Simulation summary

compound & space group & observed & method & cell volume per atom [Å3/atom] \\
\hline
Ge1 Li2 S3 & Cmc2$_1$ & - & r2SCAN & 20.2 \\
CsSb2Br7 & I4/mmm & - & r2SCAN+rVV10 & 34.4 \\
Ca2 Ge3 Zn1 & P6$_3$/mmc & - & r2SCAN & 22.2 \\
Lu2ReTc3 & P63/mmc & - & r2SCAN & 17.7 \\
O18 Pr4 Rh5 Sc3 & P2$_1$ & - & r2SCAN & 11.8 \\
Ag2 K2 Na2 Se3 & I4mm & - & HSE06 & 26.3 \\
O7 P2 Si1 & P2$_1$/c & O7 P2 Si1 (P63): volume = 11.48 Å³/atom (diffraction) & r2SCAN & 9.4 \\
Te1 Th1 & Fm$\bar{3}$m & Te1 Th1 (Pm-3m): volume = 28.02 Å³/atom (diffraction) & r2SCAN & 31.6 \\
F6 Ga1 Li3 & R3 & F6 Ga1 Li3 (C2/c): volume = 10.22 Å³/atom (293 K, diffraction) & PBEsol & 9.8 \\
TeSe2 & R-3m & - & optB86b-vdW & 27.9 \\
Bi7 Na8 Pd1 Sb2 & P4/mmm & - & r2SCAN+rVV10 & 26.6 \\
I2 Sr1 & Pnma & volume = 42.38 Å³/atom (diffraction) & r2SCAN+rVV10 & 45.9 \\
Au2 Mg1 S4 Sn1 & I$\bar{4}$2m & - & r2SCAN+rVV10 & 23.1 \\
Ag1 H2 Pd2 & I4/mmm & - & r2SCAN & 10.8 \\
Ti2PtAl & Pmmn & - & r2SCAN & 15.8 \\
wurtzite GaAs & - & GaAs (F-43m): volume = 22.59 Å³/atom (diffraction) & HSE06+D3 & 22.1 \\